Task: estimate the SevenNet-l3i5 (machine-learned potential) result for Zn4SSeTe2 in Cm.
Answer: ΔE_f -0.59 eV atom⁻¹

Q: What does r2SCAN give for the (010) surface of TiNiGe in Pnma (5.6 Å film)?
A: The ⟨d_NN⟩ is 2.395 Å, the film thickness (nucleus to nucleus) is 4.231 Å and the shortest interatomic contact is 2.313 Å.

Q: What does LDA give for a sheet of AsSbSeTe2 in R3m (3 layers)?
A: The conduction band minimum below the vacuum level is 4.58 eV.

Q: What does BLYP give for the (11-20) face of rhombohedral Al4C3 in R-3m, no. 166 (5.0 Å thick film) (remark: doubtful: it includes the strain energy of another functional's geometry)?
A: The surface energy σ is 1.73 J/m².

Task: estimate the r2SCAN result for Sn substituting for As (next to 4 In) in In5AlP4As2 in P3m1 (1 in 8) (remark: doubtful).
Answer: substitution energy E_sub 1.71 eV

Q: What does PBE give for a S-on-As substitution (S_As) in PtAs2 in Pa-3, no. 205 (12.5% S-doped)?
A: The cell length a is 6.054 Å, the average bond length at the dopant site (4 nearest neighbors) is 2.506 Å and the relative variation of the volume per atom is -0.228 %.

Q: What does PBE give for a nanosheet of Sn3Se3S2O (remark: doubtful)?
A: The conduction band minimum below the vacuum level is 5.28 eV.

Q: What does PBE give for a nanosheet of CdFeCl4 in C2/m, no. 12 (1L)?
A: The magnetic moment is 0.67 μB per atom.

Task: estimate the PBEsol result for Zn substituting for As in NiAs2O4 in P42/mbc (1 in 8).
Answer: cell length a 8.099 Å, c 5.784 Å, average bond length at the dopant site (3 nearest neighbors) 1.851 Å and relative variation of the volume per atom 0.745 %

Q: What does PET-MAD-S 1.6 (machine-learned potential) give for Sr3CdF8 in Pm-3m, no. 221?
A: The v_t (polycrystal) is 2.580 km/s and the Debye temperature from elastic constants is 346.4 K.

Q: What does r2SCAN give for the (110) face of WMoN in P2/m, no. 10 (7.4 Å thick film)?
A: The mean density of states in a window of roughly ±0.2 eV centred on E_F is 0.595 states/eV per atom.

Task: estimate the PBEsol result for the (111) face of L12 TiPd3 in Pm-3m, no. 221 (8.9 Å thick film).
Answer: ⟨d_NN⟩ 2.586 Å, film thickness (nucleus to nucleus) 6.724 Å and shortest interatomic contact 2.580 Å

Q: What does HSE06 give for Sn5Si in P-3m1, no. 164?
A: The calculated energy of the lowest unoccupied state relative to the highest occupied state is 0.066 eV.

Q: What does r2SCAN give for the (010) face of TaNbC2 in C2/m, no. 12 (4.7 Å thick film)?
A: The WF is 4.01 eV.

Task: estimate the HSE06@PBE result for the (11-20) face of HCdOCl in P6_3mc, no. 186 (3.7 Å thick film).
Answer: calculated minimum direct energy gap 5.053 eV

Task: estimate the PBE+D3(BJ) result for a neutral Ta vacancy (site 3 of 3) in Ta3MoSe8 in P1 (24-atom cell, from the pure elements).
Answer: defect formation enthalpy ΔH_f 4.01 eV

Task: estimate the PBEsol result for Mg2CdZn2S5 in R3m, no. 160.
Answer: cell length a 3.928 Å, c 48.45 Å, density 3.478 g/cm³, ⟨d_NN⟩ 2.377 Å and shortest interatomic contact 2.315 Å

Task: estimate the r2SCAN result for Hf2ZrTiO8 in Cmmm, no. 65.
Answer: calculated largest energy gap near the Fermi level 2.997 eV and calculated energy of the lowest unoccupied state relative to the highest occupied state 2.997 eV

Task: estimate the r²SCAN+D3(BJ) result for HfTaS2Te2 in P2/m.
Answer: V/N 24.6 Å³/atom

Task: estimate the PBEsol result for a neutral S interstitial (S_i) in GdS in Fm-3m, no. 225 (Gd-rich limit, 32-atom supercell) (remark: not the ground state).
Answer: defect formation enthalpy ΔH_f 6.15 eV

Q: What does PBE0@PBE give for the (001) surface of MgF2 in Pa-3 (7.5 Å film)?
A: The calculated bandgap is 8.38 eV.
When bulk MgF2 (P42/mnm) is measured, the optical gap is 11.8 eV (single crystal).

Q: What does PBE give for the (0001) face of Pt2Al3 in P-3m1, no. 164 (15.7 Å thick film)?
A: The WF is 4.19 eV.

Q: What does PET-MAD-S 1.6 (machine-learned potential) give for Tl2SrPbI6 in C2/m, no. 12?
A: The V/N is 43.0 Å³/atom.

Q: What does WC give for the (001) surface of YNbO4 in P2/c (7.9 Å film)?
A: The conduction band minimum below the vacuum level is 3.66 eV.

Task: estimate the LDA result for a Ti-on-Lu substitution (Ti_Lu) in AuCu3-type LuPd3 (25% Ti-doped) (remark: doubtful).
Answer: mean density of states in a window of roughly ±0.4 eV centred on E_F 0.428 states/eV per atom

Task: estimate the RPBE result for the (010) face of Mg3ZnO4 in C2/m, no. 12 (6.0 Å thick film) (remark: doubtful: it includes the strain energy of another functional's geometry).
Answer: surface energy σ 1.68 J/m²

Q: What does r2SCAN give for TaNbC in P3m1?
A: The mean density of states in a window of roughly ±0.4 eV centred on E_F is 0.307 states/eV per atom.

Task: estimate the r2SCAN result for orthorhombic RuB2.
Answer: cell length a 2.871 Å, b-axis length 4.641 Å, c 4.037 Å, density 7.576 g/cm³, ⟨d_NN⟩ 1.934 Å and shortest interatomic contact 1.823 Å
As measured, RuB2 (Pmmn) has a = 2.865 Å (neutron powder diffraction, on the paper's own axes) and a density of 7.567 g/cm³ (X-ray).

Q: What does PBE0@PBE give for a nanosheet of Sb2Se2Te in R-3m, no. 166 (2 ML)?
A: The E_vac − E_VBM is 5.48 eV.

Task: estimate the PBE+D3(BJ) result for NbMoSe4 in Pmmn (remark: without LO-TO splitting).
Answer: top zone-centre optical mode 323 cm-1

Q: What does PBEsol give for a neutral O-site vacancy (V_O) (site 4 of 6) in Mg3MnZn2O6 in P3m1, no. 156 (36-atom supercell) (remark: not the ground state)?
A: The mean density of states in a window of roughly ±0.4 eV centred on E_F is 0.043 states/eV per atom, the DOS spin polarization near E_F is 8.08 %, the net μ_spin per cell is 15 μ_B and the maximum local spin moment is 3.816 μ_B.

Q: What does PBE give for a film with its surfaces parallel to the (010) planes of TaNbN2 (film thickness ~12 Å, plane indexed on the ordered lattice, C replacing the outermost N atoms)?
A: The ⟨d_NN⟩ is 2.030 Å, the separation of the outermost nuclei along the surface normal is 10.03 Å and the distance from a substituted site to the nearest host atom in the film is 2.015 Å.